First-principles data

formula  system  functional  result  experiment
scheelite lanthanum niobate(001) slab  11.7 Å slab  PBE  calculated minimum vertical band gap 4.020 eV  bulk LaNbO4 (monoclinic fergusonite, C2/c): band gap 4.35 eV (powder, UV-vis diffuse reflectance)
Ni2In3  (0001)-oriented film, ca. 10 Å thick, outermost indium exchanged for gallium  LDA  mean NN distance 2.493 Å; thickness between the outermost atoms 8.331 Å; nearest-neighbor distance between a substituted site and the rest of the film 2.378 Å  -